Ba4SiGeS4Se4 (Pm), +1.5% uniaxial strain along [010] by DD-RSH-CAM -> computed smallest direct gap 3.909 eV
PbSn2ZnS4 (Cm, no. 8), +1.5% biaxial strain parallel to (100) by hybrid DFT (HSE06) -> computed smallest direct gap 1.854 eV, total energy per atom referenced to zero strain 1.637 meV/atom, average in-plane stress (tensile positive) 0.679 GPa
BeZnTe2 (P3m1, no. 156), -0.75% biaxial strain parallel to (0001) by DFT-PBEsol -> computed smallest direct gap 1.852 eV
reidite (ZrSiO4) (I41/a) by hybrid DFT (HSE06) -> computed smallest direct gap 6.054 eV
Mg4GeSe5 (I4/m, no. 87) by vdW-DF2 (remark: doubtful: the cell's symmetry or starting geometry may have kept it from a lower structure) -> computed smallest direct gap 1.564 eV
Sr2AsI (R-3m, no. 166), uniaxial strain ε = +3% along [1-100] by evGW0@r2SCAN -> computed smallest direct gap 2.773 eV
SrMg2TeO6 (R-3, no. 148), P = 7.5 GPa by r2SCAN+D4 -> computed smallest direct gap 4.779 eV
Na2PtI6 (R-3, no. 148), uniaxial strain ε = -1.5% along [11-20] by DFT (r2SCAN) -> computed smallest direct gap 1.506 eV
Hg4MgSe4Te (Imm2, no. 44) by HSEsol -> computed smallest direct gap 0.238 eV
SrPtH2 (R-3m, no. 166), lattice fixed to that of BaPtH2 by hybrid DFT (HSE06) -> computed smallest direct gap 2.201 eV
Na2SrSbF (P4/mmm, no. 123) by hybrid DFT (HSE06) -> computed smallest direct gap 1.656 eV
Cs2LiAg3F6 (C2) by BLYP -> computed smallest direct gap 1.448 eV
KInH2F4 (I422, no. 97) by DFT (r2SCAN) -> computed smallest direct gap 4.358 eV
Sr2ZnPbS4 (P2/m, no. 10) by DFT (r2SCAN) -> computed smallest direct gap 2.562 eV
KNa2PO3S (Cm, no. 8), -0.5% biaxial strain parallel to (001) by DFT (r2SCAN) -> computed smallest direct gap 4.990 eV
BaCaCO3F2 (P6_3/mmc, no. 194) by DFT-PBEsol -> computed smallest direct gap 4.870 eV
MgZnO2 (P4/mmm), at 5 GPa by TASK -> computed smallest direct gap 4.963 eV [measured: MgZnO2 (alloy, P63mc): band gap = 4.5 eV (film)]
InGa5Sb6 (R3, no. 146) by MN12-SX -> computed smallest direct gap 0.365 eV
Ba3Lu4O9 (R3, no. 146), +2.25% [1-100]/[0001] shear strain by DFT-PBEsol -> computed smallest direct gap 3.425 eV [measured: unstrained Ba3Lu4O9 (R3): band gap = 5.64 eV (powder, diffuse reflectance)]
ScNbO4 (Cmc21), +1.6% biaxial strain in the (001) plane by AM05 -> computed smallest direct gap 2.587 eV [measured: unstrained ScNbO4 (monoclinic wolframite-type, P2/c): band gap = 4.8 eV (powder, UV-vis diffuse reflectance)]
CaO2 (Pa-3) by hybrid DFT (HSE06) -> computed smallest direct gap 5.552 eV
Zn4SeS3Br4 (P1, no. 1) by WC -> computed smallest direct gap 2.085 eV
AgTlS2 (P-4m2) by CAM-B3LYP -> computed smallest direct gap 2.976 eV
AlPS4 (I222) by r2SCAN0 -> computed smallest direct gap 4.783 eV
ScGa4AlSb6 (P3m1) by DFT (r2SCAN) -> computed smallest direct gap 0.713 eV
SiGeCl4 (Pmn2_1, no. 31), +2% biaxial strain parallel to (100) by PBEsol+D3(BJ) -> computed smallest direct gap 1.940 eV
SnO (Pmn2_1, no. 31) by DD-r2SCANH -> computed smallest direct gap 3.214 eV [measured: SnO (P4/nmm): smallest direct gap = 2.27 eV]
Li2O (Pnma), -2.4% biaxial strain in the (001) plane by DFT (r2SCAN) -> computed smallest direct gap 6.859 eV
ReAlGe (P4/nmm) by M05-2X -> computed smallest direct gap 3.916 eV
HfZr2GeO8 (Cmm2, no. 35), lattice fixed to that of HfTi2GeO8 by hybrid DFT (HSE06) -> computed smallest direct gap 4.557 eV
MgHgSn2P4 (I-4, no. 82) by hybrid DFT (HSE06) -> computed smallest direct gap 1.316 eV
InAl2BN4 (P-42m), +1% biaxial strain in the (001) plane by HSE03 -> computed smallest direct gap 2.966 eV